Computed values

Ta$_4$W in I4/m; DFT-r2SCAN; average DOS within approximately ±0.2 eV of the Fermi level 0.998 states/eV per atom
HgNa$_2$SeSiTe$_3$ in Cm; DFT-r2SCAN (remark: doubtful); harmonic average of the effective mass of holes over crystal directions 0.741 m₀
Si$_6$Ta$_2$W in C222; DFT-HSE06; lowest Γ-point phonon frequency excluding acoustic modes (imaginary reported as negative) 133.5 cm⁻¹
Pt$_3$Zn in P4/mmm; DFT-r2SCAN; calculated band gap 0.0 eV
K2NiF4-type rubidium tetrafluorozincate; PET-MAD-S 1.6 (machine-learned potential) (remark: without LO-TO splitting); highest Γ-point phonon frequency 371 cm⁻¹
GaAl6P4As3 in R3m, +2% biaxial strain in the (11-20) plane, other dimensions held; DFT-HSE06; calculated min. direct gap 2.258 eV
Au$_2$Li$_2$O$_4$PbSn in C2; DFT-r2SCAN; harmonic average of the effective mass of holes over crystal directions 0.524 m₀
NOTa in C2/m, -2.4% isotropic strain within the (100) plane; DFT-PBEsol; lowest Γ-point phonon frequency excluding acoustic modes (imaginary reported as negative) 72.58 cm⁻¹; average high-frequency dielectric constant 7.457; long-wavelength refractive index n$_∞$ averaged over polarisation directions 2.731
zinc-blende ZnSe in F-43m, -0.5% uniaxial strain along [110]; DFT-r2SCAN; ΔE vs. the undeformed cell 0.163 meV per atom; applied uniaxial stress (σ > 0 for tension) -0.417 GPa
CdCu$_2$SeSiTe$_3$ in Cm; DFT-PBEsol (remark: without LO-TO splitting); highest Γ-point phonon frequency 364 cm⁻¹
Co$_3$Zn in P4/mmm; DFT-PBEsol; calculated band gap 0.0 eV
C$_2$YZr in P4/mmm, lattice parameters set to YZrN$_2$ values; DFT-r2SCAN; mean nearest-neighbour (NN) spacing 2.360 Å; average distance from the C site to its 6 nearest neighbors 2.363 Å
HfPt2Ga in P63/mmc, -0.75% biaxial strain in the (11-20) plane; HISS; average volume per atom 17 Å³/atom
CoCuGa$_2$ in I$\bar{4}$m2; DFT-HSE06; average volume per atom 12 Å³/atom
AlPt in Pmmn; DFT-HSE06; calculated band gap 0.0 eV; vs lab value: AlPt (P213): band gap = 0 eV (a metal, no gap)
Cu$_4$Ru in R$\bar{3}$m; MACE-MPA-0 (machine-learned potential); G$_{VRH}$ 57.37 GPa; isotropic Young's modulus in the Voigt–Reuss–Hill (VRH) scheme 153.1 GPa; elastic stiffness coefficient c$_{11}$ 256.7 GPa; elastic stiffness coefficient c$_{12}$ 123.9 GPa; elastic stiffness coefficient c$_{13}$ 93.11 GPa; elastic stiffness coefficient c$_{33}$ 257.0 GPa
KRbBi2S4 in C2; AM05; average volume per atom 32 Å³/atom
Cu$_2$HgSSe$_3$Ti in Cm; DFT-PBEsol; Debye characteristic temperature from elastic data 187.1 K
CuNi$_2$Ru in P$\bar{6}$m2, +0.5% isotropic strain within the (11$\bar{2}$0) plane; DFT-r2SCAN; average volume per atom 12 Å³/atom
ordered Cd$_{0.25}$Hg$_{0.75}$Te in I$\bar{4}$2m; SOGGA; average volume per atom 34 Å³/atom
Ge$_2$MoSi$_2$V$_3$ in Pmm2, lattice parameters set to Ti$_3$MoSi$_2$Ge$_2$ values; DFT-r2SCAN; average DOS within approximately ±0.2 eV of the Fermi level 0.823 states/eV per atom
Mn2RhGe in P4/mmm; r²SCAN+SOC; magnetic moment 1.9 μ_B/atom
CdMgSTe in P3m1, uniaxial strain ε = +1% along [0001]; PET-OMat-S+D3(BJ) (machine-learned potential) (remark: without LO-TO splitting); highest Γ-point phonon frequency 347 cm⁻¹
HfPtSi in P-62m; MACE-MPA-0 (machine-learned potential); Debye characteristic temperature from elastic data 302.6 K